First-principles data

cubic double perovskite MoNiSr2O6, +4.5% shear deformation between [001] and [110] by PBEsol (remark: doubtful) → maximum spin magnetic moment on a single atom 1.552 μ_B, strain energy 5.898 meV atom⁻¹ [measured: MoNiSr2O6 (I4/m): ordered moment = 1.88 μB (for Ni, at 20 K, by neutron diffraction, on a powder)]
CuIr [R-3m, No. 166], initial structure: C2/m by PBEsol → calculated density 16.38 g/cm^3, average nearest-neighbor distance ⟨dNN⟩ 2.613 Å, length of lattice vector a 2.661 Å, c lattice constant 12.68 Å, shortest Ir–X distance (X any atom) 2.613 Å
ordered Hf0.75Zr0.25O2 [Pmm2, No. 25], -1.2% biaxial strain parallel to (100) by PBE → maximum distance from Zr to its first-shell neighbors 2.091 Å, perpendicular strain ε⊥ along the (100) normal 0.952 %
Zr3SiO8 [R-3m] by rigid-ion Morse (force field) → volume per atom 10.7 Å³ per atom